First-principles data

We ran LDA on a neutral vacancy on the aluminum sublattice in ordered In₀.₆Al₀.₄As (space group C2/m) (30 atoms per supercell) and found that its density of states within about 0.4 eV of the Fermi level is 0.511 states/eV per atom.
We ran r2SCAN+D3(BJ)-ATM on Pd₂AgCu₅ (space group I4/mmm) and found that its density of states within about 0.4 eV of the Fermi level is 0.314 states/eV per atom.
We ran r2SCAN on AuZn₅ (space group P-62m) and found that its density of states within about 0.2 eV of the Fermi level is 0.154 states/eV per atom.
When the (11-20) surface of ZrAuIn (space group P63/mmc) (9.6 Å film) is calculated with OFR2, the density of states within about 0.2 eV of the Fermi level is 0.597 states/eV per atom.
We ran HSE06 on the (11-20) surface plane of ordered Hf₀.₅Zr₀.₅Sb₀.₅As₀.₅ (space group P-3m1) (7.7 Å thin film) and found that its work function is 4.07 eV.
When Ce₂CuPtIn (space group Pmc2₁) is calculated with PET-OMat-S (machine-learned potential), the transverse speed of sound in a polycrystal is 1.814 km/s and the elastic Debye temperature is 212.6 K.
When the (110) surface plane of Hf₂RuRh (space group P4/mmm) (6.8 Å thin film) is calculated with PBEsol, the calculated band gap is 0.00 eV.
When sphalerite-type CdSe is calculated with PBEsol, the calculated band gap is 0.47 eV. In experiments on it, the band gap is 1.7 eV (zincblende, 300 K).
We ran WC on a palladium substitutional on platinum (12-fold site) in SrPt₃P (space group C2/m) (1/18 substitution) and found that its density of states within about 0.4 eV of the Fermi level is 0.387 states/eV per atom.
When In₂Au₂Sn₃ (space group I4mm) is calculated with optB88-vdW, the density of states within about 0.4 eV of the Fermi level is 0.411 states/eV per atom.
When a neutral calcium interstitial in CaZn₄Si₃ (space group P4/mmm) (32 atoms per supercell) is calculated with PBEsol, the density of states within about 0.4 eV of the Fermi level is 0.232 states/eV per atom.
When the (100) surface of BaSr2RhO5 (space group Immm) (3.8 Å film) is calculated with r2SCAN, the mean distance to the nearest neighbour is 2.147 Å, the distance between the film's outermost nuclei is 3.120 Å and the shortest distance between two atoms is 1.962 Å.
When Sc substituting for Ta (14-fold site) in Zr2Ta3Ge4 (space group P21/c) (1 in 12) is calculated with r2SCAN, the lattice constant a is 6.987 Å, the lattice constant b is 6.982 Å, the lattice constant c is 6.863 Å, the mean distance from the doped site to its 14 nearest neighbours is 2.996 Å and the change in volume per atom is 0.566 %.
We ran PBE0@PBE on a sheet of ordered GeS₀.₅Se₀.₅ (space group Pmc2₁) (N = 4 layers) and found that its calculated band gap is 1.84 eV. When bulk GeS0.5Se0.5 (alloy, Pnma) is measured, the band gap is 1.28 eV (optical absorption).
We ran LDA on a neutral titanium antisite on the indium site in Ti₃In (space group Pm-3m) (32 atoms per supercell) and found that its density of states within about 0.4 eV of the Fermi level is 1.381 states/eV per atom.
We ran PBEsol on the (100) surface plane of Ba₂Sr₃Pd (space group Immm) (11.0 Å thin film) and found that its work function is 2.60 eV.